How well do first-principles methods describe C10H4N2S2 (P21/c)?

Volume
- calculated, HSE06+D3(BJ): 12.33 Å³/atom
- calculated, rVV10: 12.18 Å³/atom
- calculated, r²SCAN+rVV10: 12.05 Å³/atom
- calculated, PET-OMat-S+D3(BJ) (machine-learned potential): 12.06 Å³/atom
- calculated, r²SCAN+D4: 12.29 Å³/atom
- calculated, r²SCAN+D3(BJ): 12.17 Å³/atom
- expt.: 12.86 Å³/atom (293 K, diffraction)